crystal	symmetry	system	measured	method	remark	result
ordered Ta0.2Nb0.8N	Amm2	-	-	PET-OMat-S (machine-learned potential)	-	Voigt–Reuss–Hill shear modulus 213.8 GPa; Young's modulus (Voigt–Reuss–Hill average) 524.9 GPa; isotropic Poisson ratio (VRH) 0.228; polycrystalline P-wave velocity 8.062 km s⁻¹; shear sound speed (polycrystalline) 4.787 km s⁻¹; θD^el 707.8 K
Hg2SrSi2	Imm2	biaxial ε∥ = +1.2%, (001) plane	-	PBE	-	lattice parameter a 4.110 Å; unit cell dimension b 5.294 Å; c lattice constant 11.17 Å; volumetric mass density 7.445 g/cc; average nearest-neighbor distance ⟨dNN⟩ 2.719 Å; shortest Si–X distance (X in the first shell) 2.460 Å
Al5Cu3Co	P2/m	-	-	EAM (force field)	-	bulk modulus 93 GPa
ordered Sc2Se0.5S2.5	-	2D slab	-	rev-vdW-DF2	doubtful: it includes the strain energy of another functional's geometry	E_form -1.8 eV per atom
La	Fm-3m	at 8 GPa	La (P63/mmc) at ambient pressure: volume 37.42 Å³/atom (diffraction)	rSCAN	-	average volume per atom 29 A^3/atom
hexagonal GST-147	P-3m1	+2.4% equibiaxial strain in (0001), other strain components zero	-	rVV10	-	E(ε) − E(0) 10.57 meV per atom; average of the two in-plane principal stresses (tension taken as positive) 2.019 GPa
ZnCdSn2O4	Amm2	-	-	HSE06	-	calculated minimum direct band gap 1.582 eV
SnSi2O6	C2	at a pressure of 9 GPa	-	WC	doubtful: it relaxed to a cell whose proportions differ from the given one's by over 8%	CBM effective mass 0.44 m₀
SbMnO3	I4mm	-	-	rev-vdW-DF2	-	E_form -1.5 eV per atom
NaMgF3 (sodium magnesium fluoride)	Pm-3m	-	-	r2SCAN+rVV10	-	total energy with respect to the Pnma structure 54.48 meV per atom
Hf2BO	R-3m	-	-	MACE-MPA-0 (machine-learned potential)	-	lowest ω_opt(Γ) (< 0 if imaginary) 85.64 cm^-1
ZrTa3Si2	Pmc21	+3% biaxial strain in the (001) plane, other dimensions held	-	r2SCAN	-	calculated band-gap energy 0.0 eV
MnCo	R-3m	-	-	PBEsol	-	volumetric mass density 9.393 g/cc; average nearest-neighbor distance ⟨dNN⟩ 2.415 Å; lattice parameter a 2.415 Å; c lattice constant 11.96 Å; ⟨dNN⟩ (Mn site, 12-fold coordination) 2.424 Å
Hf3Si3N8	R3	-	-	SevenNet-l3i5 (machine-learned potential)	-	elastic constant C44 65.16 GPa; isotropic Poisson ratio (VRH) 0.308; polycrystalline P-wave velocity 5.787 km s⁻¹; shear sound speed (polycrystalline) 3.047 km s⁻¹; θD^el 446.8 K
Ge2Si5C	Pmm2	shear strain of +5.4% between the [010] and [001] directions	-	PBE+rVV10L	-	D(E) averaged from about 0.2 eV below to about 0.2 eV above EF 0.059 states/eV per atom
α-tantalum hemicarbide	-	at a pressure of 5 GPa	-	PBEsol	-	D(E) averaged from about 0.2 eV below to about 0.2 eV above EF 0.235 states/eV per atom